When LuAsO₃ (No. 62) is calculated with DFT-r2SCAN, the volume per atom is 13 Å³/atom. We ran DFT-r2SCAN on CoFe₄Te₄ (No. 79) and found that its volume per atom is 20 Å³/atom. We ran DFT-r2SCAN on xenotime-type gadolinium(III) arsenate and found that its volume per atom is 14 Å³/atom. When KSn₂I₄Cl (No. 63) is calculated with DFT-r2SCAN, the volume per atom is 45 Å³/atom. When CsTbMo₂O₈ (No. 49) is calculated with r2SCAN+rVV10, the volume per atom is 16 Å³/atom. When Ca₆Cu₅AuBiP₅ (No. 189) is calculated with r2SCANh, the volume per atom is 20 Å³/atom. When Al₂SnS₄ (No. 70) is calculated with r2SCAN+rVV10, the volume per atom is 22 Å³/atom. When KIrSb (No. 129) is calculated with r2SCAN+rVV10, the volume per atom is 27 Å³/atom. We ran r2SCAN+rVV10 on Li₃In₃GeTe₄Se₄ (No. 81) and found that its volume per atom is 30 Å³/atom. We ran DFT-r2SCAN on Ba₆La₆RhPd₂₄Zn₈ (No. 221) and found that its volume per atom is 21 Å³/atom. We ran DFT-r2SCAN on CsTiNbVW8Si22N44 (Pm) and found that its volume per atom is 13 Å³/atom. We ran DFT-r2SCAN on ScMg₂Ni (No. 63) and found that its volume per atom is 19 Å³/atom. In the lab, Ba2ZnO3 (C2/c) shows a volume of 17.36 Å³/atom (diffraction). When Ba₂ZnO₃ (No. 44) is calculated with DFT-r2SCAN, the volume per atom is 18 Å³/atom. We ran r2SCAN+rVV10 on Li2MgCl4 (Fd-3m) and found that its volume per atom is 20 Å³/atom. We ran DFT-r2SCAN on Ni2GaSi3H (Aem2) (no spin) and found that its volume per atom is 12 Å³/atom. When AlTiAsO₆ (No. 150) is calculated with DFT-HSE06, the volume per atom is 9 Å³/atom.